DFT results

US2O9 [P-1] | HSE06 | calculated Eg^dir 4.77 eV
In2GaP3 [I-4m2], (101) surface | r2SCAN (remark: may be polar) | E_surf 1.03 J m⁻²
zinc-blende GaSb [F-43m], (110) surface | r2SCAN+rVV10 | ionization potential (semilocal DFT) 4.60 eV | electron affinity (semilocal DFT) 3.87 eV; vs expt.: ionisation energy = 4.91 eV ((110) face), electron affinity = 4.06 eV (single crystal, (110) face, photoelectric threshold minus gap)
tetragonal MgHgZn2Se4 [I-4] | HSE06 | calculated Eg^dir 1.92 eV | calculated Eg^SOC 1.79 eV
ilmenite-type ZnMnO3 | r2SCAN+U (on a learned potential's structures, which DFT didn't relax again where its forces were small, with any size correction from that potential's own relaxations) | Em (O vacancy, 3D) 2.08 eV
monoclinic CdAu2GeTe2Se2 [C2] | HSE06 with spin-orbit coupling where it matters, averaged at 300 K, over all directions | average hole effective mass (HSE06) 0.80 m_0
hexagonal Nd5Si3C [P63/mcm] | r2SCAN | E_form -0.57 eV per atom
trigonal SrCd2Cl6 [P-31m] | G0W0@r2SCAN | offset of the lowest direct bandgap above the fundamental bandgap in one-shot GW before excitonic corrections 0.28 eV
Chevrel Mo3Se4 | PBEsol | total magnetic moment per atom 0.00 Bohr magnetons per atom
rhombohedral BiSb3Te6 [R3m] | r2SCAN+rVV10 | minimum site-exchange energy of two unlike atoms -0.03 eV
tetragonal CuHg2AlS4 [I-4], (101)-oriented surface | r2SCAN+rVV10 (remark: may be polar) | E_surf 0.63 J m⁻²
Li2Mn4N3 [P21/c] | r2SCAN | bulk modulus 98 GPa
trigonal Ca2MgO3 [P-3m1], point defect Li_Mg | r2SCAN, against HSE06's band edges | acceptor ionization energy 1.01 eV | min(ET − EV, EC − ET) for the deepest defect level 1.01 eV
SrCe2Cu4Ge4 [Immm] | r2SCAN+rVV10 | V/N 18.9 Å³/atom
Li5MgPb3 [P63/mcm], (10-10) surface | r2SCAN | work function 3.66 eV
hexagonal ScTaN2 [P63/mmc] | r2SCAN | minimum site-exchange energy of two unlike atoms 2.12 eV